DFT results

## tetragonal CsIr4Al2As2 (P4/mmm)
r2SCAN results
net magnetic moment μ: 0.0 Bohr magnetons per atom

## monoclinic RbKCu2Te2 (P2/m)
r2SCAN results
D_calc: 4.47 g/cc
formation energy ΔEcp relative to the most competing phases: 10 meV atom⁻¹
cohesive energy: 3.02 eV/atom

## Ag48HgS23 (Amm2), (001) surface, another cut
r2SCAN results
surface energy σ: 0.3 J m⁻²

## rhombohedral SrBeBiH (R-3m)
r2SCAN, harmonic results
lowest zone-center optical phonon frequency from r2SCAN (imaginary modes shown as negative): 56 cm-1
highest Γ-point phonon frequency without LO-TO splitting (r2SCAN): 1694 cm-1
r2SCAN minimum phonon frequency ω_min over cell-doubling modes (< 0 if imaginary): 34 cm-1
frequency of the leading phonon instability in r²SCAN (negative, 0 if no mode is unstable): 0 cm-1
highest r2SCAN phonon frequency: 1705 cm-1
r²SCAN mean phonon frequency: 420 cm-1

## Sc2Zr3In10Pb5 (F222), interstitial H
r2SCAN results
binding energy Eb of one inserted H atom: -0.56 eV
relaxation volume Ω_rel of an interstitial hydrogen atom: 5.3 Å³
Δμ_tot of the cell upon incorporation of a single H atom: 0.00 μB

## LaTh2ON3 (R-3m)
G₀W₀@r2SCAN results
theoretical G0W0 band gap: 2.58 eV

## (0001)-oriented hexagonal BaLaCu4 surface (P6/mmm)
r2SCAN results
work function Φ: 2.0 eV

## tetragonal Sr2OsO6 (P42/mnm)
HSE06 results
theoretical Eg: 2.1 eV

## trigonal SrAl4O6 (P-31c)
r2SCAN results
D_calc: 3.77 g/cc
formation energy ΔEcp relative to the most competing phases: 105 meV atom⁻¹
cohesive energy: 6.04 eV/atom

## triclinic Cu2AlSi4O11(OH) (P1)
r2SCAN+U+rVV10 results
remark: the magnetic order is undecided
net magnetic moment μ: 0.1 Bohr magnetons per atom

## tetragonal K5H(CN2)2 (P4/ncc)
r2SCAN+rVV10 results
D_calc: 2.09 g/cc
formation energy ΔEcp relative to the most competing phases: -3 meV atom⁻¹
cohesive energy: 4.05 eV/atom

## monoclinic Ti7N9 (C2/m)
r2SCAN results
formation energy: -1.7 eV/atom

## orthorhombic Sr2PbO4 (strontium orthoplumbate) (Pbam)
PBEsol results
volume per atom: 15 Å³ per atom
experiment: volume 15.47 Å³/atom (diffraction)

## monoclinic EuBO3 (europium orthoborate) (P21/c)
r2SCAN results
D_calc: 5.79 g/cc
formation energy ΔEcp relative to the most competing phases: 35 meV atom⁻¹
cohesive energy: 6.37 eV/atom

## monoclinic Sc2Mo3O12 (scandium molybdate) (P2/c), neutral missing Mo atom
r2SCAN results
vacancy-induced change in total magnetic moment: 0.00 μB

## triclinic CaIn2Pb4 (P-1)
r2SCAN results
volume per atom: 29 Å³ per atom

## tetragonal IrAg71Al8 (P4/m)
r2SCAN results
modulus of elasticity in shear: 29 GPa
elastic modulus: 81 GPa

## LiAgZn4Al2O8 (Pc)
HSE06 results
bandgap calculated with spin–orbit coupling (SOC): 2.94 eV

## tetragonal FeCoB (P4/mbm)
r2SCAN results
net magnetic moment μ: 1.2 Bohr magnetons per atom

## hexagonal KScTe2 (P63/mmc)
the study of doping limits (r2SCAN, against HSE06's band edges) results
n-type dopability limit below the conduction-band minimum (CBM): -0.59 eV
p-type doping limit above the VBM: -0.69 eV

## rhombohedral Pr3SbSe3 (R3c)
r2SCAN results
modulus of elasticity in shear: 35 GPa
elastic modulus: 89 GPa

## CuHgSBr (P21/m)
HSE06 results
formation energy: -0.4 eV/atom

## rhombohedral Co3Ga3Ge (R-3m)
r2SCAN results
formation energy: -0.1 eV/atom

## cubic Ir2(SO4)3 (iridium(III) sulfate) (Ia-3d), (110) surface
r2SCAN results
remark: may be polar
surface energy σ: 1.2 J m⁻²

## (010)-oriented monoclinic Hf2TiC2 surface (C2/m)
r2SCAN results
remark: on (010), next to Hf
H2O dissociation barrier relative to the adsorbed molecule at the r2SCAN level: 0.04 eV
transition-state (TS) energy for H2O splitting at the r2SCAN level: -0.72 eV

## hexagonal BaGaC3 (P6/mmm)
r2SCAN+rVV10 results
formation energy: -0.3 eV/atom

## rhombohedral Th2C (R-3m)
r2SCAN+rVV10 results
volume per atom: 25 Å³ per atom

## hexagonal Sm3NiAlO7 (P63)
HSE06 results
remark: 4f levels left out
theoretical lowest direct bandgap: 4.97 eV

## tetragonal Y4SbTe4 (I4/m)
r2SCAN results
modulus of elasticity in shear: 30 GPa
elastic modulus: 73 GPa

## rhombohedral LiLa2AsO6 (R-3)
a learned potential, on a structure that the potential relaxed and DFT didn't results
volume after relaxation with a machine-learning interatomic potential instead of DFT: 11.13 Å³ per atom
ΔEf with both energy and relaxation from an ML potential instead of DFT: -2.977 eV/atom
ML-potential decomposition energy (negative if stable, structure relaxed by the potential and not by DFT): -20 meV atom⁻¹

## orthorhombic BaLaAlTiO6 (Pmmm)
r2SCAN results
volume per atom: 12 Å³ per atom

## (11-25)-oriented hexagonal ScRe3N6 surface (P6322)
r2SCAN results
remark: may be polar
surface energy σ: 2.1 J m⁻²